DFT results

ZrRuSe [F-43m]; AM05; formation energy per atom -0.64 eV atom⁻¹
rocksalt hafnium carbide [Fm-3m]; r2SCAN+SOC; formation energy per atom -1.14 eV atom⁻¹ [experiment: formation enthalpy = -208 kJ/mol (298 K)]